Simulation summary

| compound | symmetry | system | functional | calculated band gap [eV] | experiment |
|---|---|---|---|---|---|
| MnSnS4 | P2/m | spins alternating (010) planes | HSE06 | 0.74 | - |
| CrFeH | Pmma | -0.75% biaxial strain in the (100) plane | optB88-vdW | 0.00 | - |
| Ga6P2AsSb3 | P3m1 | - | MS-B86bl | 0.00 | - |
| silicon dioxide (SiO2) | I41/amd | - | vdW-DF2 | 5.34 | SiO2 (amorphous, fused silica): band gap = 9.0 eV (298 K) |
| K3MnCl5 | I4/mcm | spins ferromagnetic | r2SCAN | 3.88 | - |
| SnSe | I4/mmm | - | SCAN | 0.00 | SnSe (orthorhombic (GeS-type, Pnma)): band gap = 0.89 eV (single crystal, 300 K, optical absorption) |
| YGa3 | Pm-3m | -1% biaxial strain in the (001) plane | LDA | 0.00 | - |
| Sc2CdS4 thiospinel | - | - | HSE06 | 1.97 | optical gap = 2.3 eV (spinel, optical absorption) |
| CdZn2O3 | P3m1 | - | HSE06 | 1.11 | - |
| CaPt3Si2 | P6/mmm | - | PBEsol | 0.00 | - |
| AgHg2InSe4 | P1 | - | HSE06 | 0.19 | - |
| TiSe5 | Cmcm | at 1.5 GPa | SCAN+rVV10 | 0.00 | - |
| Cs2GaInI6 | P4/mmm | - | HSE06 | 0.00 | - |
| Sb4S3Se2Te | P3m1 | +0.75% uniaxial strain along [1-100] | HSE06+D3 | 0.67 | - |
| Ti2NbCu12 | I4/m | at 15 GPa | HSE06 | 0.00 | - |
| ScSb3Se4Te2 | Cm | -3% uniaxial strain along [010], other dimensions held | GW (G₀W₀@r²SCAN) | 0.89 | - |
| Co3Pt | I4/mmm | - | BEEF-vdW | 0.00 | - |
| Pd4AuCuSn2 | Pmmm | -4.5% biaxial strain in the (001) plane, other dimensions held | HSE06 | 0.00 | - |
| Al5PtNi2 | I4/mmm | - | PBEsol | 0.00 | - |
| AuGaCl4 | P-1 | - | HSEsol | 3.83 | - |
| dimanganese trioxide (Mn2O3) | R-3 | -3% biaxial strain in the (0001) plane | PBEsol | 0.00 | unstrained Mn2O3 (ζ, perovskite, P-1): band gap = 0.45 eV (direct) |
| Cu2Al3 | P-3m1 | -1.6% biaxial strain in the (10-10) plane | HSE06 | 0.00 | - |
| NiAlGe | F-43m | - | HSEsol | 0.00 | - |
| LiTiIrSn | F-43m | on the lattice of LiHfIrSn | mTASK | 1.53 | - |